Computed values

We ran DFT (PBEsol) on ZrNiGe half-Heusler ((001) biaxial strain, ε = -1.5%) and found that its cell volume per atom is 16.1 Å³ per atom. We ran DFT (PBEsol) on GaScIn2N4 [C2/m] and found that its cell volume per atom is 11.5 Å³ per atom. When AlB<sub>2</sub> [P6/mmm, no. 191] (+0.5% uniaxial deformation along [0001]) is calculated with hybrid DFT (HSE06), the cell volume per atom is 8.5 Å³ per atom. When Hf<sub>3</sub>SnO<sub>8</sub> [I-42m, no. 121] ((001) biaxial strain, ε = +2.4%) is calculated with PET-OMat-S (machine-learned potential), the cell volume per atom is 11.8 Å³ per atom. When Al2Se5 [C2/m] (-3% uniaxial strain along [010]) is calculated with rVV10, the cell volume per atom is 25.4 Å³ per atom. When CsScCdBr<sub>6</sub> [P312, no. 149] is calculated with DFT (r2SCAN), the cell volume per atom is 39.2 Å³ per atom. We ran DFT (LDA) on AlBN<sub>2</sub> [R3m, no. 160] (under an applied pressure of 4.5 GPa) and found that its cell volume per atom is 7.9 Å³ per atom. We ran DFT (PBEsol) on Ca2BN2H [R-3m] and found that its cell volume per atom is 15.2 Å³ per atom. As measured, Ca2BN2H (Pnma) has a volume of 14.04 Å³/atom (diffraction). We ran DFT (PBEsol) on SnS<sub>2</sub> [Pna2<sub>1</sub>, no. 33] and found that its cell volume per atom is 27.3 Å³ per atom. We ran PET-MAD-S 1.6 (machine-learned potential) on Cd3ZnSe3Te [Pm] and found that its cell volume per atom is 28.7 Å³ per atom. We ran DFT (r2SCAN) on Rh<sub>4</sub>Co [C2/m, no. 12] (remark: doubtful) and found that its cell volume per atom is 13.3 Å³ per atom. When HfZr<sub>2</sub> [P6/mmm, no. 191] ((0001) biaxial strain, ε = -1.5%) is calculated with SevenNet-l3i5 (machine-learned potential), the cell volume per atom is 22.2 Å³ per atom.